Simulation summary

We ran PBE on rhombohedral In$_2$O$_3$ (under biaxial strain of +3.6% in the (0001) plane) and found that its a-axis lattice constant is 5.781 Å, its cell length c is 14.28 Å, its theoretical density is 6.694 g/cm^3, its mean distance to the closest neighbouring atom is 2.198 Å, its minimum first-shell distance around O is 2.198 Å and its distance from oxygen to the furthest atom in its first coordination sphere is 2.321 Å. Experimentally, unstrained In2O3 (corundum type, R-3c) has a = 5.49, c = 14.52 Å. Experimentally, unstrained In2O3 (rhombohedral, R-3c) has a density of 7.31 g/cm³ (calculated from the unit cell). We ran PBE0@PBE on a two-dimensional crystal of ordered Bi$_2$S$_{0.5}$Se$_{2.5}$ and found that its calculated E$_g$^dir is 2.433 eV. We ran PBE+U on CoMnO$_{12}$V$_4$ (space group C2, No. 5) and found that its a-axis lattice constant is 10.26 Å, its b lattice parameter is 9.208 Å, its cell length c is 5.928 Å and its angle β between the conventional lattice vectors a and c is 111.0 °. When Ge$_3$N$_8$Si$_2$Zr (space group Pm, No. 6) is calculated with MACE-MPA-0 (machine-learned potential), the softest optical mode frequency at q = 0 (negative if unstable) is 66.35 cm-1. We ran HSE06@PBE on ordered MoS$_{0.5}$Se$_{1.5}$ (space group P$\bar{6}$m2, No. 187) (under biaxial strain of -0.5% in the (0001) plane) and found that its calculated E$_g$^dir is 1.573 eV. When NbS$_4$W (space group P$\bar{3}$m1, No. 164) (under biaxial strain of -2.25% in the (0001) plane) is calculated with PBE+D3(BJ), the N(E) within ~0.4 eV of E$_F$ is 0.350 states/eV per atom, the strain energy per atom is 16.50 meV/atom and the average in-plane normal stress (+ tensile, − compressive) is -6.544 GPa. When Ga4Al2P5As (space group Pmm2) (-0.5% uniaxial strain along [010]) is calculated with r2SCAN, the hole effective mass m$_h$* harmonically averaged over directions is 0.261 m_0. When pre-perovskite O$_3$PbTi (under biaxial strain of -1.5% in the (110) plane) is calculated with PBE0 (remark: doubtful: it includes the strain energy of another functional's geometry), the strain energy per atom is -0.395 meV/atom. We ran PBEsol on Fe3Co (space group Cmmm) (+1.6% uniaxial strain along [100]) and found that its N(E) within ~0.2 eV of E$_F$ is 0.883 states/eV per atom, its Fermi-surface average of v$_F$ is 3.188 10⁵ m/s, its spin polarization ratio near the Fermi energy is -8.71 %, its largest atomic spin magnetic moment is 2.423 μ_B, its strain energy per atom is 1.296 meV/atom and its longitudinal stress in uniaxial tension (+) or compression (−) is 2.444 GPa. We ran PET-OMat-S+D3(BJ) (machine-learned potential) on Y4Sb2Se3 (space group P-43m) and found that its cell volume per atom is 35.1 A^3/atom. We ran LDA on ordered Sc$_{0.5}$In$_{0.5}$N (space group C2/m, No. 12) and found that its calculated E$_g$ is 1.20 eV. We ran PBEsol on B2 LaZn (under biaxial strain of -3% in the (111) plane) and found that its softest optical mode frequency at q = 0 (negative if unstable) is 114.5 cm-1. We ran PBE on a sheet of CaH4ZnO4 and found that its ionization potential (IP) is 4.36 eV. We ran PBE on VMoS5 (space group I4mm) (at 8 GPa) and found that its volume change is -15.60 %. We ran PBE+D4 on NaCl-type MgTe and found that its calculated E$_g$^dir is 2.105 eV. Experimentally, MgTe (F-43m) has a band gap of 3.5 eV (quoted in the Experimental column of Table 1). We ran rev-vdW-DF2 on NbWTe4 (space group P-6m2) (+1% biaxial strain in the (0001) plane) and found that its calculated E$_g$ is 0.00 eV. We ran PBEsol+D3(BJ) on GeSe$_6$SiSn (space group P2, No. 3) (remark: doubtful: the gap is so narrow that the bands may be inverted) and found that its hole effective mass m$_h$* harmonically averaged over directions is 0.952 m_0. We ran PBE on CaO$_3$Pb (space group Pm$\bar{3}$m, No. 221) and found that its theoretical density is 6.394 g/cm^3, its mean distance to the closest neighbouring atom is 2.300 Å, its a-axis lattice constant is 4.249 Å and its average distance from the Pb site to its 6 nearest neighbors is 2.124 Å. We ran vdW-DF-cx on AuPd (space group R$\bar{3}$m, No. 166) (under biaxial strain of +0.5% in the (0001) plane) and found that its N(E) within ~0.2 eV of E$_F$ is 0.613 states/eV per atom, its Fermi-surface average of v$_F$ is 5.232 10⁵ m/s, its strain energy per atom is 0.659 meV/atom and its average in-plane normal stress (+ tensile, − compressive) is 1.240 GPa. We ran PBE on α-AlLiO$_2$ (at 12 GPa) and found that its hole effective mass m$_h$* harmonically averaged over directions is 1.686 m_0. We ran PBE on ordered Ta$_{0.5}$Nb$_{0.5}$P (space group P3m1, No. 156) and found that its heat of formation is -0.16 eV atom⁻¹. We ran PBE+D3(BJ) on O$_4$Sn$_3$Zn (space group I4mm, No. 107) ([001] axis strained uniaxially by -1%) and found that its cell volume per atom is 16.9 A^3/atom. When GeSi4 (space group R3m) (+1% uniaxial strain along [0001]) is calculated with SevenNet-0 (machine-learned potential), the strain energy per atom is 0.795 meV/atom and the longitudinal stress in uniaxial tension (+) or compression (−) is 1.172 GPa. When As$_7$Ga$_5$In$_2$ (space group R3m, No. 160) is calculated with GFN1-xTB (tight binding) (remark: without LO-TO splitting), the highest Γ-point phonon frequency is 261 cm-1. We ran PBEsol on AgCuNi$_4$Sn$_2$ (space group R$\bar{3}$m, No. 166) ([0001] axis strained by +2.25%, remaining dimensions unchanged) and found that its mean distance to the closest neighbouring atom is 2.562 Å, its minimum first-shell distance around Sn is 2.559 Å and its distance from tin to the furthest atom in its first coordination sphere is 3.028 Å. We ran r2SCAN on YCo4B (space group P6/mmm) (no spin) (remark: doubtful: it includes the strain energy of another functional's geometry) and found that its total energy with respect to the ferromagnetically initialised solution is 199.6 meV per Co atom. When Zr2NCl (space group P-6m2) is calculated with PBE, the heat of formation is -1.09 eV atom⁻¹. We ran PBEsol on CNb$_2$Si (space group R$\bar{3}$m, No. 166) and found that its cell volume per atom is 13.9 A^3/atom. When V2CoBC (space group Pnnm) is calculated with PBE, the cell volume per atom is 9.2 A^3/atom. We ran PET-MAD-S 1.6 (machine-learned potential) on ScInGaN3 (space group P3m1) and found that its cell volume per atom is 13.8 A^3/atom. When MgZnSn2O6 (space group R3) (at 2 GPa) is calculated with r2SCAN, the hole effective mass m$_h$* harmonically averaged over directions is 2.045 m_0. We ran HSE06@PBE on KNbO3 (space group Pm-3m) (at 6 GPa) and found that its calculated E$_g$ is 3.48 eV.